Computed values

crystal & symmetry & functional & volume [Å³ per atom] & experiment \\
\hline
Fe-Co compound Fe$_2$Co & P$\bar{3}$m1 & PBEsol & 11 & - \\
La-Y-Sc-Ga compound La$_3$Y$_5$ScGa$_6$ & F222 & PET-MAD-S 1.6 (machine-learned potential) & 27 & - \\
RhIr$_2$Te$_6$ (rhodium iridium telluride) & C2/m & r2SCAN & 24 & - \\
SrCaIrGaO$_6$ & Cm & r2SCAN & 12 & - \\
Au-Li-Pd compound Au$_4$Li$_2$Pd & Immm & HSE06 & 16 & - \\
Ag-Ru compound AgRu & R$\bar{3}$m & r2SCAN & 15 & - \\
Ba$_3$Si$_2$GeO$_9$ & R$\bar{3}$m & SCAN+rVV10 & 12 & - \\
Nb6MoW & Cmmm & PBEsol & 17 & - \\
Cu$_2$TeSe$_3$ & Cc & r2SCAN & 23 & - \\
MgLa$_2$MnO$_6$ (magnesium lanthanum manganese oxide) & R$\bar{3}$ & r2SCAN & 12 & - \\
Co-Pt-Ni compound CoPtNi$_5$ & R3m & EAM (force field) & 11 & - \\
Mn3Co & I4/mmm & MEAM (force field) & 12 & - \\
Ba-Ag-Sn compound Ba$_3$Ag$_2$Sn$_2$ & C2/m & MACE-MPA-0 (machine-learned potential) & 37 & - \\
TiWNi$_2$Si$_2$ (titanium tungsten nickel silicide) & P2$_1$/m & r2SCAN & 13 & - \\
gadolinium pyrosilicate & P2$_1$/c & MACE-MPA-0+D3(BJ) (machine-learned potential) & 13 & Gd2Si2O7 (P-1): volume 12.29 Å³/atom (diffraction) \\
Mn2FeGe & F-43m & PET-OMat-S (machine-learned potential) & 12 & - \\